DFT results

Within PBE, tetragonal SrC2 (I4/mmm) (remark: without LO-TO splitting) is found to have a highest zone-center phonon of 1857 cm⁻¹. Experiment gives it a highest zone-centre phonon of 1847 cm⁻¹ (powder, Raman).

Within rigid-ion Morse (force field), ZrSnSi2O8 (Immm) (remark: without LO-TO splitting) is found to have a highest zone-center phonon of 1010 cm⁻¹.

vanadium disulfide (P-3m1) (+2.4% biaxial strain in the (0001) plane) was studied in LDA (remark: without LO-TO splitting), where its highest zone-center phonon equals 424 cm⁻¹. When unstrained VS2 (P-3m1) is measured, the highest zone-centre phonon is 390 cm⁻¹ (powder, 5 K, far-infrared absorption in a CsI pellet).

AgBiO2 (P63/mmc) was studied in PBEsol (remark: without LO-TO splitting), where its highest zone-center phonon equals 602 cm⁻¹.